- hexagonal Mg6NiSi2 (P-62m): DFT (PBE) volume 18.4 Å³ per atom
- hexagonal Li4Pd3Ag (P-6m2): DFT (r2SCAN) volume 14.3 Å³ per atom
- hexagonal Ba10V6O25 (P-6): DFT (r2SCAN) volume 18.3 Å³ per atom
- tetragonal KNaS (P4/nmm): DFT (r2SCAN) volume 25.8 Å³ per atom
- Sr2Pd3Ag (P63/mmc): DFT (r2SCAN) volume 21.1 Å³ per atom
- orthorhombic KNO3 (Pmmn): DFT (r2SCAN) volume 13.6 Å³ per atom [expt.: KNO3 (R3m): volume 15.53 Å³/atom (298 K, diffraction)]
- LiZnGa (Cmcm): DFT (r2SCAN) volume 14.9 Å³ per atom
- BaGaSnH (P3m1): r2SCAN+rVV10 volume 23.8 Å³ per atom
- MoSe2 (R3m): HSE06+D3 volume 18.8 Å³ per atom
- monoclinic Ho2CrO6 (C2/c): DFT (r2SCAN) volume 12.0 Å³ per atom
- orthorhombic SrCu2Te2 (Pnma): DFT (r2SCAN) volume 24.6 Å³ per atom
- cubic Cs2SbF7 (Fm-3m): DFT (r2SCAN) volume 21.0 Å³ per atom
- tetragonal PtSeI (P4_2/mmc): r2SCAN+rVV10 volume 26.6 Å³ per atom
- cubic Th3AlH (Pm-3m): DFT (r2SCAN) volume 24.0 Å³ per atom
- orthorhombic NaW2O2Br6 (Immm): optB86b-vdW volume 23.4 Å³ per atom
- monoclinic TaOI2 (C2/m): r2SCAN+D4 volume 27.4 Å³ per atom [expt.: volume 26.61 Å³/atom (293 K, diffraction)]